First-principles data

We ran r²SCAN on normal spinel magnesium indium oxide (temperature: 300) and found that its largest eigenvalue of κ_lat (r2SCAN, phonon BTE, T = 300 K) is 24.69 W/mK, its r2SCAN-BTE orientationally averaged lattice thermal conductivity at room temperature in the isotopically pure limit is 24.79 W/mK, its 4ph scattering rate Γ_4ph normalised by the total rate for heat-carrying modes at room temperature (BTE with r2SCAN force constants) is 4.6 %, its phonon mean free path at which the normalized cumulative κL reaches 0.5 (BTE with r2SCAN, T = 300 K) is 249.2 nm, its lattice contribution to the thermal conductivity along a at room temperature (Boltzmann transport, r2SCAN functional) is 24.69 W/mK and its BTE-calculated b-direction phonon thermal conductivity κph at room temperature in r2SCAN is 24.69 W/mK.
We ran r2SCAN+rVV10 on CsTl₃Sn₄S₆ [No. 4] (temperature: 300) and found that its largest eigenvalue of κ_lat (r2SCAN, phonon BTE, T = 300 K) is 0.55 W/mK, its r2SCAN-BTE orientationally averaged lattice thermal conductivity at room temperature in the isotopically pure limit is 0.38 W/mK, its 4ph scattering rate Γ_4ph normalised by the total rate for heat-carrying modes at room temperature (BTE with r2SCAN force constants) is 14.7 %, its phonon mean free path at which the normalized cumulative κL reaches 0.5 (BTE with r2SCAN, T = 300 K) is 8.4 nm, its lattice contribution to the thermal conductivity along a at room temperature (Boltzmann transport, r2SCAN functional) is 0.33 W/mK and its BTE-calculated b-direction phonon thermal conductivity κph at room temperature in r2SCAN is 0.28 W/mK.
When ZnBe₄Se₅ [No. 82] (temperature: 300, grain: 20) is calculated with r²SCAN, the largest eigenvalue of κ_lat (r2SCAN, phonon BTE, T = 300 K) is 25.74 W/mK, the r2SCAN-BTE orientationally averaged lattice thermal conductivity at room temperature in the isotopically pure limit is 30.52 W/mK, the 4ph scattering rate Γ_4ph normalised by the total rate for heat-carrying modes at room temperature (BTE with r2SCAN force constants) is 5.5 %, the phonon mean free path at which the normalized cumulative κL reaches 0.5 (BTE with r2SCAN, T = 300 K) is 223.9 nm, the lattice contribution to the thermal conductivity along a at room temperature (Boltzmann transport, r2SCAN functional) is 25.74 W/mK and the BTE-calculated b-direction phonon thermal conductivity κph at room temperature in r2SCAN is 25.74 W/mK.
We ran r2SCAN+rVV10 on BaGe₂Te₅ [No. 122] (temperature: 300) and found that its largest eigenvalue of κ_lat (r2SCAN, phonon BTE, T = 300 K) is 0.22 W/mK, its r2SCAN-BTE orientationally averaged lattice thermal conductivity at room temperature in the isotopically pure limit is 0.20 W/mK, its 4ph scattering rate Γ_4ph normalised by the total rate for heat-carrying modes at room temperature (BTE with r2SCAN force constants) is 19.5 %, its phonon mean free path at which the normalized cumulative κL reaches 0.5 (BTE with r2SCAN, T = 300 K) is 3.4 nm, its lattice contribution to the thermal conductivity along a at room temperature (Boltzmann transport, r2SCAN functional) is 0.22 W/mK and its BTE-calculated b-direction phonon thermal conductivity κph at room temperature in r2SCAN is 0.22 W/mK.
When Rb₂TaSbO₆ [No. 225] (temperature: 300) is calculated with r²SCAN, the largest eigenvalue of κ_lat (r2SCAN, phonon BTE, T = 300 K) is 15.39 W/mK, the r2SCAN-BTE orientationally averaged lattice thermal conductivity at room temperature in the isotopically pure limit is 15.56 W/mK, the 4ph scattering rate Γ_4ph normalised by the total rate for heat-carrying modes at room temperature (BTE with r2SCAN force constants) is 3.4 %, the phonon mean free path at which the normalized cumulative κL reaches 0.5 (BTE with r2SCAN, T = 300 K) is 60.6 nm, the lattice contribution to the thermal conductivity along a at room temperature (Boltzmann transport, r2SCAN functional) is 15.39 W/mK and the BTE-calculated b-direction phonon thermal conductivity κph at room temperature in r2SCAN is 15.39 W/mK.
When K₄BeSb₂ [No. 166] (temperature: 300) is calculated with r2SCAN+rVV10, the largest eigenvalue of κ_lat (r2SCAN, phonon BTE, T = 300 K) is 1.15 W/mK, the r2SCAN-BTE orientationally averaged lattice thermal conductivity at room temperature in the isotopically pure limit is 1.15 W/mK, the 4ph scattering rate Γ_4ph normalised by the total rate for heat-carrying modes at room temperature (BTE with r2SCAN force constants) is 14.2 %, the phonon mean free path at which the normalized cumulative κL reaches 0.5 (BTE with r2SCAN, T = 300 K) is 17.7 nm, the lattice contribution to the thermal conductivity along a at room temperature (Boltzmann transport, r2SCAN functional) is 1.15 W/mK and the BTE-calculated b-direction phonon thermal conductivity κph at room temperature in r2SCAN is 1.15 W/mK.
When Bi₂SeS₂ [No. 160] is calculated with r2SCAN+rVV10, the largest eigenvalue of κ_lat (r2SCAN, phonon BTE, T = 300 K) is 2.88 W/mK.
When alpha-lithium aluminum oxide (temperature: 300) is calculated with r²SCAN, the largest eigenvalue of κ_lat (r2SCAN, phonon BTE, T = 300 K) is 30.60 W/mK, the r2SCAN-BTE orientationally averaged lattice thermal conductivity at room temperature in the isotopically pure limit is 24.95 W/mK, the 4ph scattering rate Γ_4ph normalised by the total rate for heat-carrying modes at room temperature (BTE with r2SCAN force constants) is 15.0 %, the phonon mean free path at which the normalized cumulative κL reaches 0.5 (BTE with r2SCAN, T = 300 K) is 16.5 nm, the lattice contribution to the thermal conductivity along a at room temperature (Boltzmann transport, r2SCAN functional) is 30.60 W/mK and the BTE-calculated b-direction phonon thermal conductivity κph at room temperature in r2SCAN is 30.60 W/mK. Measurements on LiAlO2 (P41212) find a thermal conductivity of 13.5 W/(m K) (300 K, experimental value quoted from Ortiz et al.).